DFT results

cubic BaZrO3
functional: HISS+SOC
calculated VBM–CBM gap: 5.45 eV
experimental value: band gap = 5.0 eV (perovskite, powder, optical spectroscopy)

W [Pm-3n], under biaxial strain of +2.4% in the (110) plane
functional: GFN1-xTB (tight binding)
cell volume per atom: 18.1 Å^3/atom
experimental value: unstrained W (Pm-3n): volume = 16.42 Å³/atom (diffraction)